Simulation summary

Crystal  Space group  Case  Theory  Remark  Result  observed
wolframite InTaO₄  -  (001) biaxial strain, ε = -0.5%  HSE06  without LO-TO splitting  maximum zone-center phonon frequency (no LO-TO splitting) 838 cm⁻¹  unstrained InTaO4 (P2/c): highest zone-centre phonon = 829 cm⁻¹ (powder, Raman scattering)
Ga₅PAs₄  I4̄, No. 82  -  r²SCAN  -  wavenumber of the lowest-lying optical phonon at the Brillouin zone centre (negative if imaginary) 96.93 cm⁻¹; average κL at 300 K 34.19 W/(m·K); κph(300 K) perpendicular to the c axis 34.02 W/(m·K); lattice contribution to the c-axis thermal conductivity at 300 K 34.55 W/(m·K); orientation-averaged phonon thermal conductivity at 300 K for isotopically pure material 34.78 W/(m·K)  GaP0.2As0.8 (alloy, F-43m): thermal conductivity = 0.2 W/(cm K) (polycrystal, 273 K, Te-, Se- or Si-doped, n = 2-4e18 cm-3)
Ga3Al2Bi3Sb2  C2  -  BEEF-vdW  without LO-TO splitting  maximum zone-center phonon frequency (no LO-TO splitting) 278 cm⁻¹  -
Sc₂CuAg  P4/mmm, No. 123  -  MACE-MPA-0 (machine-learned potential)  -  wavenumber of the lowest-lying optical phonon at the Brillouin zone centre (negative if imaginary) 93.51 cm⁻¹  -